{"formula": "NaLu₂HF₆", "sg": "No. 12", "xc": "hybrid DFT (HSE06)", "atomic volume [Å^3/atom]": 13}
{"formula": "ThRu2", "sg": "P63/mmc", "xc": "DFT (PBEsol)", "atomic volume [Å^3/atom]": 18, "expt.": "ThRu2 (Fd-3m): volume = 18.67 Å³/atom (diffraction)"}
{"formula": "MnRhAs", "sg": "Pnma", "xc": "DFT (r2SCAN)", "atomic volume [Å^3/atom]": 15, "expt.": "MnRhAs (P-62m): volume = 15.02 Å³/atom (diffraction)"}
{"formula": "Er3Pd7P4", "sg": "C2/m", "xc": "DFT (r2SCAN)", "atomic volume [Å^3/atom]": 16}
{"formula": "W₅IrC₄", "sg": "No. 166", "xc": "DFT (r2SCAN)", "atomic volume [Å^3/atom]": 11}
{"formula": "TaVC₂", "sg": "No. 194", "xc": "DFT (r2SCAN)", "atomic volume [Å^3/atom]": 10}
{"formula": "BaBeH₄", "sg": "No. 137", "xc": "DFT (r2SCAN)", "atomic volume [Å^3/atom]": 13}
{"formula": "K3NiSiO5", "sg": "C2/m", "xc": "DFT (r2SCAN)", "atomic volume [Å^3/atom]": 18}
{"formula": "VPdBe", "sg": "No. 62", "xc": "DFT (r2SCAN)", "atomic volume [Å^3/atom]": 12}
{"formula": "YFeSbO₆", "sg": "No. 149", "xc": "r2SCAN+U", "atomic volume [Å^3/atom]": 12}
{"formula": "BaMgZn", "sg": "No. 62", "xc": "DFT (PBE)", "atomic volume [Å^3/atom]": 31}
{"formula": "PrHCl₂", "sg": "No. 194", "xc": "optB86b-vdW", "atomic volume [Å^3/atom]": 22}